[r2SCAN+rVV10] Tl₄IBr₃ in Im-3m, cubic: volume = 32.3 Å³/atom
[r2SCAN+rVV10] Rb₂ScAlAs₄ in P4₂/m, tetragonal: volume = 29.1 Å³/atom
[r²SCAN] LiSc₂O₃ in Immm, orthorhombic: volume = 10.3 Å³/atom
[r²SCAN] Ba₂CaF₆ in I4/mmm, tetragonal: volume = 17.6 Å³/atom
[HSE06] Ga₅SbP₄ in Cm, monoclinic: volume = 21.9 Å³/atom
[r²SCAN] CaGeO2(OH)2 in Fdd2: volume = 10.4 Å³/atom
[r²SCAN] Fr₂PoO₃ in P-1, triclinic: volume = 26.5 Å³/atom
[r2SCAN+rVV10] Ti₂MoCd in P4/mmm, tetragonal: volume = 17.0 Å³/atom
[r²SCAN] KPtSbO₄ in Pnma, orthorhombic: volume = 16.7 Å³/atom
[r2SCAN+rVV10] RbI2Cl in R3m: volume = 38.5 Å³/atom
[PBEsol] Be2Os(CN)6 in Immm: volume = 18.7 Å³/atom
[PBEsol] Be₇SiN₆ in Pmn2₁, orthorhombic: volume = 7.2 Å³/atom
[r²SCAN] K₂BeSnSb₂ in P-6m2, hexagonal: volume = 32.0 Å³/atom
[r2SCANh] PbHgP2Se6 in P21: volume = 27.5 Å³/atom
[r²SCAN] La₂TaON₃ in I4mm, tetragonal: volume = 14.9 Å³/atom
[r2SCAN+rVV10] RbTaB6O12 in R-3: volume = 11.9 Å³/atom
[r²SCAN] Cs₂CaSnO₄ in P2₁/m, monoclinic: volume = 21.4 Å³/atom
[r2SCAN+rVV10] orthorhombic barium chloride in Pnma, orthorhombic: volume = 28.9 Å³/atom [experiment: volume 29.24 Å³/atom (diffraction)]
[r2SCAN+rVV10] BaAu₂Bi₂ in P4/nmm, tetragonal: volume = 28.6 Å³/atom
[HSE06] NaSbSe₂ in Fdd2, orthorhombic: volume = 26.9 Å³/atom
[HSE06] CuGaSi2As4 in P-42c: volume = 21.2 Å³/atom
[r²SCAN] Au2HgTl2Bi in Fmm2: volume = 25.0 Å³/atom
[r2SCAN+rVV10] Cs₂Hg₅Cd in Cmcm, orthorhombic: volume = 38.7 Å³/atom
[r²SCAN] BaCrS₃ in P6₃/mmc, hexagonal: volume = 22.1 Å³/atom